DFT results

NiMnSb in I-4m2, tetragonal | vdW-DF-cx (remark: not the ground state) | electronic density of states near the Fermi level (within about 0.4 eV) 0.578 states/eV per atom | largest atomic spin magnetic moment 3.618 μB; vs measured: NiMnSb (F-43m): ordered moment = 3.79 μB (for Mn, at 15 K, by polarised neutron scattering)
ordered CdS0.5Se0.5 in P6_3mc, hexagonal | WC | calculated electronic band gap 0.60 eV
Ca2BiNbO6 in I4/m, tetragonal | PBEsol | V/N 13.9 Å^3/atom
SnSi5 in P3m1 | LDA | Hill shear modulus 52.73 GPa | Hill Young's modulus E_H 130.6 GPa | single-crystal elastic constant C11 156.9 GPa | single-crystal elastic constant C12 50.53 GPa | single-crystal elastic constant C13 39.56 GPa | single-crystal elastic constant C33 177.2 GPa
B3Sb2As in Imm2, orthorhombic, -0.75% isotropic strain within the (001) plane | HSE06+D3(BJ) | calculated electronic band gap 1.26 eV
wurtzite InP in P63mc | PET-MAD-S 1.6 (machine-learned potential) | lowest q = 0 optical phonon frequency ν_opt (minus sign if imaginary) 53.89 cm^-1
TiTaS2Te2, two-dimensional structure | PBEsol | work function Φ 4.69 eV
Mo4CoPtNi2 in P4/mmm, tetragonal | MACE-MPA-0 (machine-learned potential) (remark: without LO-TO splitting) | maximum zone-center phonon frequency (no LO-TO splitting) 209 cm^-1
HgF in P6_3mc, hexagonal | r²SCAN+D3(BJ) | electronic density of states near the Fermi level (within about 0.2 eV) 0.265 states/eV per atom | ⟨v_F⟩ 7.437 10⁵ m/s | energy relative to the I4/mmm phase 349.5 meV/atom
ordered Sn0.625Ge0.125Si0.25 in Cm, monoclinic | PET-OMat-S (machine-learned potential) | K_0 44 GPa
NaFeO2 in C2/m, monoclinic, -2% isotropic strain within the (001) plane | PBEsol (remark: doubtful) | b-axis length 2.891 Å | mean NN distance 2.067 Å | min. O–1NN distance 1.979 Å | largest O–ligand distance in the first coordination shell 2.081 Å
YTaO4 in Cmmm | LDA (remark: doubtful) | electron band mass 0.86 m₀
PbAg2ZrTe4 in Cmm2, orthorhombic | LDA (remark: doubtful: it includes the strain energy of another functional's geometry) | heat of formation -0.25 eV per atom
Cd4Mg2SeS5 in P3m1 | GLLB-SC | directional harmonic mean hole mass ⟨1/m_h*⟩⁻¹ 0.493 m₀
GaInN2 in Cm | revPBE (remark: doubtful: it includes the strain energy of another functional's geometry) | ΔE vs. P3m1 order -12.04 meV/atom
Ba2SnPbO6 in P4/mmm, at 4 GPa | r2SCAN | relative volume change -2.726 %